Calculated properties

Formula	Symmetry	experiment	Functional	Volume [Å³/atom]
Rb2CeI6	No. 164	-	r2SCAN+rVV10	44
NdAlO3	No. 167	volume 10.69 Å³/atom (diffraction)	PBE	11